NaCuHf2Se5 (Cmcm): theory against experiment

Volume. Experiment gives 23.10 Å³/atom (diffraction). Calculations give 22.17 Å³/atom with MACE-MPA-0+D3(BJ) (machine-learned potential), 23.69 Å³/atom with r²SCAN, 24.08 Å³/atom with HSE, 24.36 Å³/atom with GGA-PBE and 22.96 Å³/atom with r2SCAN+rVV10.